Calculated properties

HfNb<sub>2</sub>N<sub>3</sub> (I4/mmm); r2SCAN; ρ<sub>0λ</sub> along c: 261.9 10⁻¹⁶ Ω m²
vanadium(II) selenide (P6<sub>3</sub>/mmc), at the lattice parameters of NiSe; PBEsol; c-axis Drude plasma frequency: 5.484 eV; direction-averaged ρλ: 8.281 10⁻¹⁶ Ω m²; basal-plane ρλ: 9.724 10⁻¹⁶ Ω m²; ρ<sub>0λ</sub> along c: 6.386 10⁻¹⁶ Ω m²
B1 potassium iodide; HSE06@PBE; computed E<sub>g</sub>: 4.91 eV [measured: band gap = 6.0 eV (rocksalt)]
Al2AsSb (P-4m2); PBEsol (remark: doubtful); static k value: 13.0
D022-TiGa<sub>3</sub> (I4/mmm); rev-vdW-DF2; V/N: 15.6 Å³/atom [measured: volume = 15.75 Å³/atom (diffraction)]
GaBAs<sub>2</sub> (P-4m2); PBEsol; mass density: 5.367 g cm⁻³; average nearest-neighbor distance ⟨d<sub>NN</sub>⟩: 2.235 Å; unit-cell parameter a: 3.656 Å; unit-cell parameter c: 10.66 Å; avg. NN distance at the B site (4 neighbors): 2.153 Å
ordered Zn<sub>0.5</sub>Cd<sub>0.5</sub>Se (Cm); PBE0@PBE; computed E<sub>g</sub>: 2.50 eV [measured: Zn0.5Cd0.5Se (alloy, F-43m): band gap = 2.1 eV (experimental value quoted from Adachi's 2009 compilation)]
Hg4Te3S (P-43m); PET-OMAD-S (machine-learned potential); V/N: 32.2 Å³/atom